Calculated properties

[HSE06@PBE] vacancy-ordered double perovskite Cs2SnCl6 [Fm-3m], Te substituting for Sn, 1 in 4: calculated largest energy gap near the Fermi level = 3.324 eV, calculated energy of the lowest unoccupied state relative to the highest occupied state = 3.324 eV [expt.: undoped Cs2SnCl6 (vacancy-ordered double perovskite, Fm-3m): band gap 3.9 eV]
[PBEsol+D3(BJ)] CuPt-ordered GaP0.5As0.5, (11-20) face, 5.9 Å slab: E_vac − E_CBM = 4.88 eV
[WC] A-type lutetia [P-3m1]: calculated bandgap energy = 3.79 eV [expt.: Lu2O3 (cubic, Ia-3): band gap 5.8 eV]
[r2SCAN+D4] MgZn4S5 [Imm2], (100) surface, 7.6 Å film: VBM depth below vacuum = 6.40 eV
[DFT (PBE)] ordered Ge0.25Si0.75 [P2_1/m], (0 1 0) face, H-passivated thin film, t = 3.9 Å: surface energy γ relative to the bulk crystal and gas-phase H2 = 0.181 J/m^2
[PBE0@PBE] GeTe, sheet: E_vac − E_CBM = 2.91 eV
[MACE-MPA-0+D3(BJ) (machine-learned potential)] ordered W0.5Mo0.5SSe [P-3m1], Nb incorporated on the W sublattice, substitution level 1/6: substitutional energy = -0.78 eV
[PET-OMat-S (machine-learned potential)] Cu (copper): atomic volume = 11.8 A^3/atom [expt.: volume 11.81 Å³/atom (diffraction)]
[rev-vdW-DF2] ZnSiTe3 [R3m], sheet, 2 layers: average nearest-neighbor distance = 2.732 Å, thickness between the outermost atoms = 16.49 Å, average layer spacing d_avg = 9.806 Å
[DFT (PBEsol)] InAlO3 [R3m], (11-20) face, 6.5 Å slab: calculated bandgap energy = 1.69 eV
[DFT (PBEsol)] ordered Mg0.25Cd0.25Zn0.5S [Cm], (0 1 0) face, 9.8 Å slab: surface formation energy = 0.46 J/m^2
[DFT (PBEsol)] CuPt-ordered In0.5Ga0.5Sb, neutral Ga-site vacancy, 28-atom supercell, elemental reference states (remark: doubtful: it includes the strain energy of another functional's geometry): energy of formation = 2.18 eV
[PBE0] Al2AsSb [R3m], Sn substituting for Al (next to 3 As and 1 Sb), 1 in 14: highest spin moment of any atom = 0.087 μ_B
[DFT (PBEsol)] ordered Si0.5Ge0.5 [P3m1], Bi incorporated on the Ge sublattice, substitution level 1/18: calculated energy of the lowest unoccupied state relative to the highest occupied state = 0.000 eV
[DFT (PBEsol)] Fe6SnBi [P-6m2]: mean density of states in a window of roughly ±0.4 eV centred on EF = 0.724 states/eV per atom, DOS spin polarization near EF = -14.65 %, highest spin moment of any atom = 2.392 μ_B
[DFT (PBE)] In2Al5 [C2/m], (100) surface, 13.4 Å film: WF = 3.88 eV
[DFT (r2SCAN)] CuAu3Ag2Sn2 [Pn-3m]: mean density of states in a window of roughly ±0.4 eV centred on EF = 0.234 states/eV per atom
[vdW-DF-cx] ordered Mg2Si0.25Ge0.75 [Pm-3m]: calculated largest energy gap near the Fermi level = 0.266 eV, calculated energy of the lowest unoccupied state relative to the highest occupied state = 0.266 eV
[PBE+D3(BJ)] TaMoS2Se2 [P-6m2], Fe incorporated on the Mo sublattice, 1 in every 4, with -3% equibiaxial strain parallel to (0001) in the ordered crystal's frame: lattice constant a = 3.186 Å, lattice constant c = 12.32 Å, average distance from the dopant site to its 6 nearest neighbors = 2.327 Å, change in cell volume per atom = -1.262 %
[PBE+D3(BJ)] ordered MoS1.5Se0.5 [Pmn2_1]: calculated bandgap energy = 0.73 eV [expt.: MoS1.5Se0.5 (alloy, P63/mmc): optical gap 1.79 eV (1 layer, photoluminescence)]
[DFT (PBE)] WGeSi [I4mm], neutral Ge on the Si site, -1% biaxial strain in the (001) plane, 27-atom supercell: mean outward NN displacement Δr around the defect = 0.020 Å, maximum host-atom displacement = 0.025 Å
[PET-MAD-S 1.6 (machine-learned potential)] zinc-blende GaSb [F-43m], Sn substituting for Sb, 1 in 16: substitutional energy = 0.74 eV
[revPBE] C54 TiSi2 [Fddd], (001) surface, 12.7 Å film (remark: doubtful: it includes the strain energy of another functional's geometry): surface formation energy = 1.72 J/m^2
[DFT (PBEsol)] Mn2CoNi [P4/mmm], (1 1 0) face, 6.1 Å slab: WF = 4.73 eV